Computed values

Task: estimate the r²SCAN0 result for CdO in Fm-3m.
Answer: Debye temperature (Θ_D) 381 K
In experiments on it, the Debye temperature is 255 K (NaCl type, 298 K, diffraction, X-ray Debye-Waller factors).

Q: What does HSE06+D3 give for corundum-type Cr2O3?
A: The local spin moment on Cr is 2.40 μ_B.
In the lab, Cr2O3 (R-3c) shows an ordered moment of 2.76 μB (corundum, for Cr).

Task: estimate the vdW-DF2 result for Ba2YGaTe5 in Cmc2_1, No. 36.
Answer: cell length a 4.624 Å, b-axis length 20.997 Å and c lattice constant 14.624 Å
As measured, Ba2YGaTe5 (Cmc21) has a = 4.441, b = 20.035, c = 14.053 Å (153 K, diffraction, on the paper's own axes).

Task: estimate the PBEsol result for zircon-type HoVO4.
Answer: formation energy -3.11 eV atom⁻¹

Task: estimate the HSE06+D3 result for vulcanite CuTe.
Answer: cell volume per atom 20.5 Å³/atom
In experiments on it, the volume is 21.37 Å³/atom (diffraction).

Q: What does vdW-DF3-opt2 give for Cr2GaC in P6_3/mmc, No. 194?
A: The C33 is 331 GPa, the C44 is 133 GPa and the C66 is 120 GPa.

Task: estimate the r2SCAN result for monoclinic NaSbS2.
Answer: formation energy -0.81 eV atom⁻¹

Q: What does revPBE give for celestine (SrSO4) in Pnma, No. 62?
A: The formation energy is -2.03 eV atom⁻¹.
In the lab, SrSO4 (Pnma) shows a formation enthalpy of -1452 kJ/mol (high-temperature oxide melt solution calorimetry).

Task: estimate the BEEF-vdW result for L21 Ni2HfAl.
Answer: cell volume per atom 14.2 Å³/atom

Task: estimate the rVV10 result for rutile ZnF2 in P4_2/mnm, No. 136.
Answer: formation energy -2.43 eV atom⁻¹
In the lab, it shows a formation enthalpy of -764.4 kJ/mol (298 K, fluorine bomb calorimetry).

Task: estimate the r²SCAN0 result for Ba3ZnSb2O9 in P63/mmc.
Answer: cell length a 5.833 Å and c lattice constant 14.389 Å
When Ba3ZnSb2O9 (P63/mmc) is measured, a = 5.854, c = 14.45 Å (diffraction).

Task: estimate the HSE06 result for Ti2InC MAX phase (remark: the same as without the splitting, since it is a metal in HSE06).
Answer: highest zone-center phonon frequency with LO-TO splitting 653 cm⁻¹